KTbGeS4 (P21): theory against experiment

### Volume
| source | value | notes |
|---|---|---|
| r2SCAN+rVV10 | 24.87 Å³/atom | calculated |
| r2SCAN | 25.66 Å³/atom | calculated |
| measured | 25.19 Å³/atom | 298 K, diffraction |